According to HSE06, rhombohedral YSc$_2$In$_2$N$_5$ in R-3m has a computed minimum vertical band gap of 3.008 eV.
According to AM05, tetragonal AgCdAsS$_4$ in I-4 has a mean atomic volume of 22.7 A^3/atom.
At the HSE06 level, Co2MnNiB2 in Fmm2 (+2.25% shear strain between [001] and [100]) shows a computed E$_{gap}$ of 0.00 eV.
At the HSE06+D3 level, trigonal HgO in P3$_2$21 (under uniaxial strain of +1.6% in the [0001] direction) shows a unit-cell parameter a of 3.660 Å, a unit cell dimension c of 8.994 Å, a crystal density of 10.34 g cm⁻³ and a mean ε$_{trans}$ of -0.344 %. When unstrained HgO (P3121) is measured, a = 3.577, c = 8.681 Å (diffraction). When unstrained HgO (trigonal, P3121) is measured, the density is 11.14 g/cm³.
At the LDA level, monoclinic PbSnSSe in P2/m (remark: without LO-TO splitting) shows a highest optical phonon frequency at Γ of 212 1/cm.
According to HSEsol, orthorhombic Ca$_2$MgPd$_2$ in Immm (+2.4% biaxial strain parallel to (001), zero out-of-plane strain) has a computed E$_{gap}$ of 0.00 eV.
At the LDA level, AlAs in P42/mnm shows a computed E$_{gap}$ of 1.29 eV. In experiments on AlAs (F-43m), the band gap is 2.16 eV.
At the r2SCAN+D4 level, AlInO2 in I4mm shows an E$_f$ of -2.10 eV atom⁻¹.
According to r2SCAN+rVV10, Sn7Ge6PbSi2 in Pm has a mean atomic volume of 28.3 A^3/atom.
According to LDA, tetragonal NiAu$_4$Ag in P4/mmm (applied [100]–[001] shear of +3%) has a mean density of states in a window of roughly ±0.2 eV centred on E$_F$ of 0.419 states/eV per atom, an energy relative to the unstrained structure of 3.492 meV atom⁻¹ and a shear stress component of 2.395 GPa.
According to r2SCAN+D3(BJ), Ga2SeS in R3m has an E$_f$ of -0.74 eV atom⁻¹.
At the r2SCAN level, hexagonal MoNiGe in P-6m2 shows a mean density of states in a window of roughly ±0.2 eV centred on E$_F$ of 1.031 states/eV per atom and an avg. Fermi velocity v$_F$ of 2.514 10⁵ m/s.
According to r2SCAN, orthorhombic MnCoIrSn in Pmmm (remark: doubtful: it relaxed to a cell whose proportions differ from the given one's by over 8%) has a mean atomic volume of 14.7 A^3/atom.
According to HSE06+D3(BJ), Ti2PtS4Se2 in P3m1 has a mean atomic volume of 18.9 A^3/atom.
According to MVS, orthorhombic CdAlNO in Pmc2$_1$ has a directional harmonic mean hole mass ⟨1/m$_h$*⟩⁻¹ of 1.079 m0.
At the LDA level, trigonal H$_2$AsPZrO$_6$ in P3 shows a B$_0$ of 29 GPa.
At the r2SCAN level, tetragonal Zn$_2$Sc$_2$Zr in I4/mmm shows an E$_f$ of -0.18 eV atom⁻¹.
At the r2SCAN level, trigonal ZnTiN$_2$ in P3m1 shows a crystal density of 5.516 g cm⁻³, an average nearest-neighbor distance ⟨d$_{NN}$⟩ of 1.984 Å, a unit-cell parameter a of 3.070 Å, a unit cell dimension c of 5.211 Å and an avg. NN distance at the Ti site (6 neighbors) of 2.093 Å.
At the r2SCAN level, orthorhombic Ni$_6$TaSb in Cmmm (keeping the Ni$_6$BiSb lattice) (remark: without LO-TO splitting) shows a highest optical phonon frequency at Γ of 230 1/cm.
According to MGGAC, BeHg2Zn2Te5 in R3m has a CBM effective mass of 0.14 m0.
At the HSE06 level, Ta2W2Mo in I4mm (+2% uniaxial strain along [100]) shows a mean density of states in a window of roughly ±0.2 eV centred on E$_F$ of 0.456 states/eV per atom, an energy relative to the unstrained structure of 7.139 meV atom⁻¹ and an applied uniaxial stress (σ > 0 for tension) of 6.312 GPa.
According to HSE06, tetragonal Ta$_2$Si in I4/mcm (+1.2% equibiaxial strain in (110)) has a computed E$_{gap}$ of 0.00 eV. Measurements on unstrained Ta2Si (I4/mcm) find a band gap of 0 eV (metallic, no gap).
According to LDA, tetragonal YSc$_2$InN$_4$ in P4/mmm (+2% equibiaxial strain in (001)) has a computed minimum vertical band gap of 0.198 eV.
At the SCAN level, wurtzite BeO in P6$_3$mc (-0.75% equibiaxial strain in (11-20)) shows an energy relative to the unstrained structure of 1.570 meV atom⁻¹ and an average in-plane normal stress (+ tensile, − compressive) of -4.034 GPa.
According to PBEsol, β-Ga2O3 in C2/m has a lowest zone-center optical phonon frequency (negative if imaginary) of 106.0 1/cm, a direction-averaged lattice contribution to the thermal conductivity at 300 K of 16.17 W/(m·K) and an average lattice thermal conductivity of the isotopically pure crystal at 300 K of 16.32 W/(m·K). In the lab, Ga2O3 (C2/m) shows a thermal conductivity of 21 W/(m K) (β).
According to PET-MAD-S 1.6 (machine-learned potential), rhombohedral Ga$_3$Al$_4$P$_6$Sb in R3m has a mean atomic volume of 21.5 A^3/atom.
At the LDA level, Rh3Sn in I4/mmm (-3% biaxial strain in the (100) plane) shows a mean density of states in a window of roughly ±0.2 eV centred on E$_F$ of 1.341 states/eV per atom and an avg. Fermi velocity v$_F$ of 1.996 10⁵ m/s.
At the PET-MAD-S 1.6 (machine-learned potential) level, hexagonal TlAgTe in P-6m2 shows a B$_0$ of 29 GPa.
According to MACE-MPA-0 (machine-learned potential), orthorhombic Ta$_2$WMoC$_4$ in Pmm2 (remark: without LO-TO splitting) has a highest optical phonon frequency at Γ of 589 1/cm.
According to PET-OMat-S (machine-learned potential), rhombohedral InAl$_4$Sb$_4$As in R3m has an arithmetic mean of the Voigt and Reuss shear moduli of 25.42 GPa, an isotropic Young's modulus in the Voigt–Reuss–Hill (VRH) scheme of 64.82 GPa, a second-order elastic constant C$_{11}$ of 84.43 GPa, a second-order elastic constant C$_{12}$ of 30.33 GPa, a second-order elastic constant C$_{13}$ of 26.65 GPa and a second-order elastic constant C$_{33}$ of 96.47 GPa.
At the r2SCAN level, Pt2Mo-type MoNi$_2$ shows a mean atomic volume of 12.0 A^3/atom.
According to PBEsol, Al2Tl2SSe3 in P3m1 (remark: without LO-TO splitting) has a highest optical phonon frequency at Γ of 383 1/cm.